{"compound": "monoclinic BiMn2CuSe4", "space_group": "Cm, no. 8", "system": "+2% [010] uniaxial strain, lateral dimensions fixed", "method": "GGA-PBEsol", "hole mass (harmonic mean over directions) [m_e]": 1.257, "largest spin moment on one atom [μB]": 3.906, "energy relative to the unstrained cell [meV/atom]": 2.003, "uniaxial stress, positive in tension [GPa]": 1.402}
{"compound": "tetragonal ZnAg", "space_group": "P4/mmm, no. 123", "method": "PBE+D3(BJ)", "remark": "doubtful: the k-mesh, or the interpolation on it, may be too coarse", "mean Fermi velocity [10⁵ m/s]": 14.77, "energy relative to the CsCl type structure [meV/atom]": -1.94}
{"compound": "C", "system": "2D form, isotropic in-plane strain of -1.6%", "method": "r2SCAN meta-GGA", "lowest optical phonon at the zone centre (negative if imaginary) [cm⁻¹]": 884.7}
{"compound": "GaP", "space_group": "R-3m", "experimental value": "GaP (F-43m): band gap 2.27 eV", "method": "HSE06@PBE", "calculated band gap [eV]": 1.44}
{"compound": "hexagonal Mo3WN4", "space_group": "P-6m2, no. 187", "method": "GGA-PBEsol", "remark": "doubtful: it includes the strain energy of another functional's geometry", "formation energy [eV/atom]": -0.57}
{"compound": "rock salt AlP", "space_group": "Fm-3m, no. 225", "method": "GGA-PBEsol", "volume [Å³/atom]": 16.0}
{"compound": "monoclinic TaBi2PO8", "space_group": "Cm, no. 8", "method": "GGA-PBE", "volume [Å³/atom]": 12.6}
{"compound": "rhombohedral Co2NiRu", "space_group": "R3m, no. 160", "method": "MACE-MPA-0 (machine-learned potential)", "shear modulus (Hill average) [GPa]": 118.6, "Young's modulus (Hill average) [GPa]": 302.4, "elastic constant C11 [GPa]": 416.0, "elastic constant C12 [GPa]": 163.9, "elastic constant C13 [GPa]": 114.5, "elastic constant C33 [GPa]": 403.6}
{"compound": "trigonal SnSiO4", "space_group": "P-3m1, no. 164", "method": "MACE-MPA-0 (machine-learned potential)", "formation energy [eV/atom]": -2.01}
{"compound": "hexagonal Zn5Ca", "space_group": "P6/mmm, no. 191", "method": "GGA-PBE", "volume [Å³/atom]": 17.8}
{"compound": "scheelite HfGeO4", "system": "-1.5% axial strain in the [100] direction", "method": "GLLB-SC", "hole mass (harmonic mean over directions) [m_e]": 1.483}
{"compound": "tetragonal AlCuPt2", "space_group": "P4/mmm, no. 123", "method": "PET-OMat-S (machine-learned potential)", "volume [Å³/atom]": 14.1}
{"compound": "rock salt PbTe", "system": "at a pressure of 1.5 GPa", "experimental value": "PbTe (Fm-3m) at ambient pressure: volume 33.60 Å³/atom (diffraction)", "method": "r2SCAN meta-GGA", "volume [Å³/atom]": 33.6}
{"compound": "Si3C", "space_group": "P-4m2", "system": "+2.4% biaxial strain in the (001) plane", "method": "r2SCAN meta-GGA", "calculated band gap [eV]": 0.00}
{"compound": "triclinic TaYBr2Cl6", "space_group": "P1, no. 1", "system": "+1% axial strain in the [001] direction", "method": "PBE+D3(BJ)", "lattice constant a [Å]": 6.316, "lattice constant b [Å]": 6.328, "lattice constant c [Å]": 7.610, "density [g/cm³]": 3.622, "mean distance to the nearest neighbour [Å]": 2.420, "shortest distance from Br to its first shell of neighbours [Å]": 2.528}
{"compound": "RhO2", "system": "sheet, on the lattice of PtO2", "method": "GGA-PBE", "work function [eV]": 7.23}
{"compound": "triclinic Mn3V2Sr5O15", "space_group": "P1, no. 1", "method": "PBE+U", "formation energy [eV/atom]": -2.64}
{"compound": "orthorhombic V2Nb3CN4", "space_group": "Amm2, no. 38", "system": "(010) plane strained biaxially by +1.5%", "method": "r2SCAN meta-GGA", "density of states within about 0.2 eV of the Fermi level [states/eV per atom]": 0.405, "energy relative to the unstrained cell [meV/atom]": 9.492, "mean in-plane stress, positive in tension [GPa]": 10.14}
{"compound": "tetragonal Pt7Co6Fe", "space_group": "P4/mmm, no. 123", "system": "biaxially strained by -1.5% in the (001) plane, cell otherwise fixed", "method": "GGA-PBE", "mean distance to the nearest neighbour [Å]": 2.646, "shortest distance from Fe to its first shell of neighbours [Å]": 2.659, "longest distance from Fe to its first shell of neighbours [Å]": 2.676}
{"compound": "tetragonal MoTiK2O6", "space_group": "P4/mmm, no. 123", "method": "GGA-PBEsol", "volume [Å³/atom]": 11.9}
{"compound": "BiSbSeTe2", "system": "2D form", "method": "PW91", "remark": "doubtful", "electron affinity [eV]": 4.49}
{"compound": "monoclinic Pb7S2Se5", "space_group": "C2/m, no. 12", "method": "GGA-PBEsol", "volume [Å³/atom]": 27.5}
{"compound": "hexagonal Mn5Si3", "experimental value": "a = 6.9, c = 4.8 Å (D8_8), density 6.02 g/cm³ (hexagonal, theoretical density)", "method": "GGA-PBE", "lattice constant a [Å]": 6.901, "lattice constant c [Å]": 4.794, "density [g/cm³]": 6.029, "mean distance to the nearest neighbour [Å]": 2.395}
{"compound": "monoclinic Zn2SiGeAs4", "space_group": "Pc, no. 7", "method": "MACE-MPA-0 (machine-learned potential)", "bulk modulus [GPa]": 70}